Simulation summary

Compound & Space group & System & Theory & Remark & Result & expt. \\
\hline
CaAl$_{2}$As$_{2}$O$_{7}$ & R32, no. 155 & - & r²SCAN & - & root-mean-square displacement of Ca along one axis at 0 K 0.051 Å; root-mean-square displacement of Al along one axis at 0 K 0.046 Å; root-mean-square displacement of As along one axis at 0 K 0.040 Å; root-mean-square displacement of O along one axis at 0 K 0.061 Å & - \\
6H-ZnS & P63mc & electrons & HSE06 with spin–orbit coupling & - & thermoelectric power at 600 K and a carrier density of 1e+19 cm⁻³ -192 uV/K & - \\
CdGaSbTe & R3m & - & r2SCAN+rVV10 & - & root-mean-square displacement of Cd along one axis at 0 K 0.048 Å; root-mean-square displacement of Ga along one axis at 0 K 0.047 Å; root-mean-square displacement of Sb along one axis at 0 K 0.041 Å; root-mean-square displacement of Te along one axis at 0 K 0.042 Å & - \\
TbCuW$_{2}$O$_{8}$ & P$\bar{1}$, no. 2 & - & GW (G0W0@r2SCAN) & 4f levels left out & computed direct band gap 2.78 eV; computed band gap with SOC 2.68 eV; computed minimum direct band gap with spin-orbit coupling 2.72 eV & - \\
NaEuGdH6 & P3 & - & r2SCAN+U & - & Curie–Weiss temperature -26 K & - \\
chalcopyrite CuBS$_{2}$ & - & - & GW (G0W0@r2SCAN) & - & computed direct band gap 2.88 eV; computed band gap with SOC 2.87 eV; computed minimum direct band gap with spin-orbit coupling 2.87 eV & optical gap = 3.61 eV (at an unstated temperature, by diffuse reflectance, on a powder) \\
HgCd2O3 & Imm2 & - & HSE06 with spin–orbit coupling & - & σ/τ at zero doping and T = 300 K 0.0096 ×10¹⁸ per Ω m s; σ/τ at zero doping and T = 600 K 0.36 ×10¹⁸ per Ω m s; σ/τ at zero doping and T = 900 K 1.4 ×10¹⁸ per Ω m s & - \\
La$_{7}$Rh$_{4}$Ir & Cm, no. 8 & 193Ir Mössbauer spectrum & r²SCAN & - & Ir quadrupole splitting 0.62 mm/s; principal EFG component V$_{zz}$ at the Ir site 3.80 ×10²¹ V/m²; EFG asymmetry (Ir) 0.56 & - \\
C16H10HgN4S4 & C2 & - & r2SCAN+rVV10 & - & principal EFG component V$_{zz}$ at the Hg site -68.0 ×10²¹ V/m²; EFG asymmetry (Hg) 0.03; magnitude of the Hg quadrupole coupling constant 637 MHz; highest pure quadrupole resonance frequency of mercury 318 MHz & - \\
1L BiOBr on a NbN (100) electrode & - & - & r2SCAN+rVV10 with HSE06 band edges & this method failed a lab check: a barrier's change between two contacts, against spectra & electron Schottky barrier -0.842 eV & - \\
CaIrTeO$_{6}$ & P$\bar{3}$1c, no. 163 & 193Ir Mössbauer spectrum & r²SCAN & - & Ir quadrupole splitting -4.57 mm/s; principal EFG component V$_{zz}$ at the Ir site -29.5 ×10²¹ V/m²; EFG asymmetry (Ir) 0.17 & - \\
Fe$_{7}$SnN$_{2}$ & P4/mmm, no. 123 & - & r2SCAN with spin–orbit coupling & - & magnetocrystalline anisotropy constant 0.34 MJ/m³; magnetic anisotropy energy (MAE) 0.035 meV per magnetic atom; anisotropy field 0.47 T; dimensionless magnetic hardness (κ) 0.36; BH_max limit 501 kJ/m³ & - \\